Simulation summary

* CsBaHgBi (F-43m), in the unit cell of RbBaHgBi: TPSS electron effective mass 0.16 mₑ
* Co3P2O8 (Cmce): PET-OMat-S (machine-learned potential) average volume per atom 10 Å^3/atom; vs measured: Co3P2O8 (P21/c): volume = 11.17 Å³/atom (diffraction)